DFT results

* NbZrN2 (R-3m, rhombohedral): optB86b-vdW theoretical VBM–CBM gap 0.00 eV
* GaY2ScN4 (Cm, monoclinic), at 7.5 GPa: DFT (PBE) theoretical VBM–CBM gap 1.34 eV
* cubic SrF2, +0.5% biaxial strain in the (110) plane: r2SCAN meta-GGA theoretical VBM–CBM gap 7.56 eV
* MnNaO2 (P-1, triclinic): HSE03 theoretical VBM–CBM gap 3.74 eV
* GeSiO4 (C2, monoclinic): HSE06@PBE theoretical VBM–CBM gap 5.87 eV
* GaBAs2 (R3m, rhombohedral): GW (G0W0@PBE) theoretical VBM–CBM gap 0.86 eV
* NbZrB4 (P6/mmm, hexagonal): DFT-LDA theoretical VBM–CBM gap 0.00 eV
* GaAlAsSb (R3m), +2% biaxial strain in the (10-10) plane, other dimensions held: HSE06@PBE theoretical VBM–CBM gap 0.73 eV
* GaAl2N3 (Immm), +2% biaxial strain in the (001) plane: GW (G0W0@PBE) theoretical VBM–CBM gap 3.50 eV; vs experimental value: GaAl2N3 (alloy, P63mc): band gap = 4.87 eV (film, optical transmittance and reflectance)
* Fe5Ni2 (C2/m), +2.4% biaxial strain in the (001) plane: DFT (PBE) theoretical VBM–CBM gap 0.00 eV
* TaAlBa2O6 (Amm2, orthorhombic), on the lattice of Ba2ScTaO6: SCAN theoretical VBM–CBM gap 1.87 eV
* 3R-MoSSe (R3m): PBE+D3(BJ) theoretical VBM–CBM gap 0.65 eV; vs experimental value: MoSSe (Janus 1H monolayer, P3m1): optical gap = 1.75 eV (monolayer, 77 K, photoluminescence)
* AlGa2BN4 (P3m1, trigonal): r²SCANh theoretical VBM–CBM gap 3.72 eV
* Al2AsP (P-4m2, tetragonal): HSE06 hybrid DFT theoretical VBM–CBM gap 2.08 eV
* Bi2MnCd (P4/nmm, tetragonal): HSE03 theoretical VBM–CBM gap 0.00 eV
* NaYAsBr (R3m), +2% biaxial strain in the (0001) plane, other dimensions held: HSE06 hybrid DFT theoretical VBM–CBM gap 2.92 eV
* LaBa2SbO6 (R-3, rhombohedral): PBE0@PBE theoretical VBM–CBM gap 6.32 eV
* sinoite (Si2N2O), -2.4% biaxial strain in the (001) plane: GW (G0W0@PBEsol) theoretical VBM–CBM gap 7.50 eV
* Zn2HgCdS4 (P3m1, trigonal), at 8 GPa: GW (G0W0@PBE) theoretical VBM–CBM gap 1.51 eV
* MoWS4 (P-6m2, hexagonal), at 4 GPa: rev-vdW-DF2 theoretical VBM–CBM gap 0.65 eV; vs experimental value: MoWS4 (alloy, P63/mmc) at ambient pressure: band gap = 1.4 eV (photoluminescence at ambient conditions)
* AgTe3 (Im-3m), +1.5% uniaxial strain along [111]: revPBE+D3(BJ) theoretical VBM–CBM gap 0.00 eV; vs experimental value: unstrained AgTe3 (phase not stated): band gap = 0 eV (a metal, no gap)
* CoPd2NiGe4 (Pm), +1% biaxial strain in the (001) plane: DFT (PBEsol) theoretical VBM–CBM gap 0.00 eV
* MgSiO3 (R3c, rhombohedral): r²SCAN+rVV10 theoretical VBM–CBM gap 6.50 eV; vs experimental value: MgSiO3 (enstatite, Pbca): band gap = 8.8 eV (300 K, normal-incidence specular reflectance)
* Sc5InN6 (P2/m), +2% uniaxial strain along [010], other dimensions held: DFT (PBE) theoretical VBM–CBM gap 0.51 eV
* GeSc2Te4, sheet: HSE06 hybrid DFT theoretical VBM–CBM gap 1.37 eV
* Ti2PbBaO6 (Pmm2, orthorhombic): r2SCAN meta-GGA theoretical VBM–CBM gap 2.50 eV
* SnGeSi12 (R3m, rhombohedral): DFT (PBEsol) theoretical VBM–CBM gap 0.00 eV
* Cd4SeS3 (P4/mmm, tetragonal): DFT-LDA theoretical VBM–CBM gap 0.00 eV
* LaLuO3 (P3m1), at 8 GPa: GW (G0W0@PBE) (remark: doubtful: the result may have an error that comes from the set-up or the analysis) theoretical VBM–CBM gap 4.48 eV; vs experimental value: LaLuO3 (Pnma): optical gap = 5.6 eV (at an unstated temperature, on a single crystal)
* InGa2AlAs4 (P-4m2), -1.2% uniaxial strain along [100]: GW (G0W0@PBE) theoretical VBM–CBM gap 1.10 eV
* alpha-cristobalite SiO2 (P41212): DFT-LDA theoretical VBM–CBM gap 5.51 eV; vs experimental value: SiO2 (amorphous, fused silica): band gap = 9.0 eV (298 K)
* WTiO5 (I4mm, tetragonal), at 20 GPa: HSEsol theoretical VBM–CBM gap 2.36 eV